DFT results

HSE06 hybrid DFT run on LiB₆C (Amm2, orthorhombic), Mg-on-Li substitution (Mg_{Li}), 1 in 8 (remark: doubtful: it includes the strain energy of another functional's geometry) finished: substitution energy E_sub = 1.97 eV
r2SCAN meta-GGA run on Ga₂NbMg (P4/mmm, tetragonal), Cd-on-Mg substitution (Cd_{Mg}), 1 in 8 finished: mean density of states in a window of roughly ±0.4 eV centred on EF = 0.479 states/eV per atom
r2SCAN meta-GGA run on ordered TiIn₀.₅Ga₀.₅(110) (P4/mmm, tetragonal), 6.1 Å film finished: computed electronic band gap = 0.00 eV
EAM (force field) run on Cu₇Au₆(10-11) (R-3m, rhombohedral), 4.2 Å film finished: surface energy σ = 1.58 J m⁻²
HSE06 hybrid DFT run on Ti₂HfGeO₈ (Pm, monoclinic), neutral Ge self-interstitial (Geᵢ), 24-atom cell finished: computed maximum gap around the Fermi energy = 2.798 eV, computed HOMO-LUMO energy gap ΔEHL = 2.798 eV
TM run on ZnInLaTeSe₂ (Pm, monoclinic) (remark: doubtful: it includes the strain energy of another functional's geometry) finished: ΔHf = -0.95 eV/atom
r²SCAN+D3(BJ) run on ordered Al₁.₅In₀.₅Se₅ (P1, triclinic) finished: conduction-band effective mass = 0.90 m_0
mTASK run on tetradymite-type Sb₂SeTe₂, Si-on-Sb substitution (Si_{Sb}), 1 in 14 finished: computed maximum gap around the Fermi energy = 0.368 eV, computed HOMO-LUMO energy gap ΔEHL = 0.000 eV [lab value: undoped Sb2SeTe2 (R-3m): band gap 0.34 eV (296 K, optical transmission)]
HSE12s run on ZnCo₃(11-20) (P-6m2, hexagonal), 7.5 Å film (remark: doubtful: the cells may be in different spin or electronic states, so their differences needn't come from the stated change) finished: mean density of states in a window of roughly ±0.2 eV centred on EF = 0.176 states/eV per atom, spin polarization P close to the Fermi level = 38.08 %, largest single-site spin moment (m_max) = 2.354 μ_B
PBEsol+SOC run on Ni4ZnO5, (001) film, about 7 Å thick ({110} on the underlying cubic axes), with Mn for the outermost Ni finished: net magnetization = 1.35 μB per atom
r2SCAN meta-GGA run on Ru₂B₃ (P6₃/mmc, hexagonal), Sc-on-Ru substitution (Sc_{Ru}), 1 in 16 finished: substitution energy E_sub = 1.37 eV
OFR2 run on cubic BaZrO3 (Pm-3m), Co substituting for Zr, 1 in 8 (remark: doubtful: it includes the strain energy of another functional's geometry) finished: substitution energy E_sub = 8.90 eV
PBEsol+SOC run on Heusler Co₂MnGe finished: mean density of states in a window of roughly ±0.4 eV centred on EF = 0.412 states/eV per atom, largest single-site spin moment (m_max) = 3.012 μ_B, maximum absolute local orbital moment = 0.028 μ_B [lab value: ordered moment 3.25 μB (for Mn, XMCD)]
DFT (PBEsol) run on MoSiC₂(11-20) (R3m, rhombohedral), 7.7 Å film finished: surface energy σ = 2.08 J m⁻²
MACE-MPA-0 (machine-learned potential) run on WNi7 (P-6m2), Fe substituting for Ni (site 2 of 3), 1 in 21 finished: substitution energy E_sub = 0.10 eV
revTPSS run on SnPbMgSe₃(11-20) (P3m1, trigonal), 6.2 Å film finished: electron affinity = 4.01 eV
r2SCAN meta-GGA run on C14 Co₂Ta (P6₃/mmc, hexagonal), Zn-on-Co substitution (Zn_{Co}) (site 1 of 2), 1 in 24 finished: lattice parameter a = 4.786 Å, lattice parameter c = 7.803 Å, mean dopant-site bond length (CN = 6) = 2.435 Å, relative variation of the volume per atom = 0.580 %
OFR2 run on Ni₂RhSc₄ (R-3m, rhombohedral) finished: mean density of states in a window of roughly ±0.4 eV centred on EF = 0.629 states/eV per atom
SOGGA run on Sn₄CuAuNi₂ (P-3m1, trigonal), Bi-on-Sn substitution (Bi_{Sn}) (next to 3 Cu and 3 Ni), 1 in 16 (remark: doubtful: it includes the strain energy of another functional's geometry) finished: substitution energy E_sub = 0.50 eV
HSE06 hybrid DFT run on Y₈SiSe₃S₄ (R-3m, rhombohedral), neutral S-site vacancy (V_{S}) (site 2 of 2), 32-atom cell finished: mean density of states in a window of roughly ±0.4 eV centred on EF = 0.347 states/eV per atom
HISS+SOC run on Al₂Ga₂P₃As (P3m1, trigonal) finished: computed electronic band gap = 2.35 eV
r2SCAN meta-GGA run on TaVMoC2 (R3m), neutral V-on-Mo antisite, 35-atom cell, from the pure elements finished: formation energy = -0.76 eV
HSE06 hybrid DFT run on IrSr₂O₃(100) (Immm, orthorhombic), 3.6 Å film finished: computed electronic band gap = 0.00 eV
r2SCAN meta-GGA run on KCuTe (P63/mmc), neutral Cu vacancy, 24-atom cell finished: mean radial shift ⟨Δr⟩ of the defect's first neighbours (negative if inward) = -0.003 Å, largest atomic shift in the host crystal = 0.095 Å